Computed values

Formula & Symmetry & Case & experimental value & Method & Remark & Result \\
\hline
In$_{5}$Au$_{3}$Ag$_{3}$Cu & No. 156 & - & - & HSEsol & - & density of states within about 0.4 eV of the Fermi level 0.323 states/eV per atom \\
Al$_{2}$Co$_{3}$Si & No. 123 & no spin & - & DFT-LDA & - & density of states within about 0.4 eV of the Fermi level 0.608 states/eV per atom \\
W2TiMoTe8 & P3m1 & - & - & optB86b-vdW & - & density of states within about 0.4 eV of the Fermi level 0.308 states/eV per atom \\
CoVGe & No. 62 & +2% biaxial strain in the (100) plane & - & GGA-PBEsol & - & density of states within about 0.4 eV of the Fermi level 1.018 states/eV per atom; energy relative to the unstrained cell 10.45 meV/atom; mean in-plane stress, positive in tension 6.449 GPa \\
FePdSrAs$_{2}$ & No. 22 & - & - & MN15-L & - & density of states within about 0.4 eV of the Fermi level 0.457 states/eV per atom; largest spin moment on one atom 3.129 μB \\
Ru2Co3Si10 & R-3m & at 10 GPa & - & AM05 & - & density of states within about 0.4 eV of the Fermi level 0.332 states/eV per atom \\
Cu$_{2}$ScHfSi$_{2}$ & No. 11 & -1.2% biaxial strain in the (100) plane & - & GGA-PBEsol & - & density of states within about 0.4 eV of the Fermi level 0.449 states/eV per atom; energy relative to the unstrained cell 4.263 meV/atom; mean in-plane stress, positive in tension -3.753 GPa \\
In$_{5}$Au$_{3}$Ni$_{3}$Pd & No. 156 & - & - & DFT-LDA & - & density of states within about 0.4 eV of the Fermi level 0.476 states/eV per atom \\
PbO$_{2}$ & No. 62 & +1.5% biaxial strain in the (010) plane & - & r²SCAN & doubtful: the average over energy may be far from the value at the Fermi level itself, and can even change the other way & density of states within about 0.4 eV of the Fermi level 0.576 states/eV per atom \\
MoNbAs$_{4}$ & No. 10 & +2.25% shear strain between [010] and [001] & - & r²SCAN & - & density of states within about 0.4 eV of the Fermi level 0.336 states/eV per atom; energy relative to the unstrained cell 3.278 meV/atom; shear stress 2.653 GPa \\
TaMo$_{2}$VSe$_{8}$ & No. 156 & +1.5% uniaxial strain along [11-20], other dimensions held & - & mBEEF & - & density of states within about 0.4 eV of the Fermi level 0.173 states/eV per atom; spin polarisation near the Fermi level 6.59 %; largest spin moment on one atom 1.347 μB \\
ordered Ta$_{0.5}$Nb$_{0.5}$Pt$_{2}$ & No. 164 & - & - & HSE & - & density of states within about 0.4 eV of the Fermi level 0.829 states/eV per atom \\
IrCoTa & No. 25 & - & - & r²SCAN & - & density of states within about 0.4 eV of the Fermi level 0.559 states/eV per atom; energy relative to the Pmmm order 12.33 meV/atom \\
NiPtSi$_{2}$ & No. 6 & +1.6% biaxial strain in the (001) plane, other dimensions held & - & LAK & - & density of states within about 0.4 eV of the Fermi level 0.272 states/eV per atom \\
Fe3Zn & R-3m & spins alternating (11-20) planes & - & GGA-PBEsol & - & density of states within about 0.4 eV of the Fermi level 1.163 states/eV per atom; largest spin moment on one atom 1.432 μB; energy relative to the ferromagnetic start -13.16 meV per Fe atom \\
Cd$_{2}$AgMgTe$_{4}$ & No. 40 & on the lattice of MgAgZn2Te4 & - & SOGGA & - & density of states within about 0.4 eV of the Fermi level 0.390 states/eV per atom \\
In$_{9}$LaCa$_{2}$ & No. 139 & - & - & r²SCAN & - & density of states within about 0.4 eV of the Fermi level 0.490 states/eV per atom \\
Nb$_{11}$Ti & No. 65 & -3% uniaxial strain along [100], other dimensions held & - & HSE & - & density of states within about 0.4 eV of the Fermi level 1.141 states/eV per atom \\
V10CuAu & C2/m & - & - & GGA-PBEsol & - & density of states within about 0.4 eV of the Fermi level 1.075 states/eV per atom \\
Au$_{4}$V & No. 12 & +1% biaxial strain in the (100) plane & unstrained Au4V (I4/m): ordered moment = 1 μB (for V, pulsed-field magnetization) & r²SCAN & - & density of states within about 0.4 eV of the Fermi level 0.451 states/eV per atom; largest spin moment on one atom 2.457 μB; energy relative to the unstrained cell 1.548 meV/atom; mean in-plane stress, positive in tension 1.416 GPa \\
C$_{10}$H$_{4}$Bi$_{2}$S$_{2}$ & No. 14 & +1% biaxial strain in the (001) plane & - & PBEsol+D3(BJ) & - & density of states within about 0.4 eV of the Fermi level 0.100 states/eV per atom \\
Ti2ZrMoSe8 & C2/m & +3% biaxial strain in the (100) plane & - & DFT-LDA & - & density of states within about 0.4 eV of the Fermi level 0.534 states/eV per atom; spin polarisation near the Fermi level 18.80 %; largest spin moment on one atom 1.421 μB \\
Sn$_{2}$InAg$_{9}$ & No. 187 & +3% biaxial strain in the (0001) plane & - & GGA-PBEsol & - & density of states within about 0.4 eV of the Fermi level 0.310 states/eV per atom; mean in-plane stress, positive in tension 3.556 GPa \\
InRh$_{2}$Cr & No. 139 & - & - & MS0 & - & density of states within about 0.4 eV of the Fermi level 0.545 states/eV per atom; largest spin moment on one atom 2.720 μB \\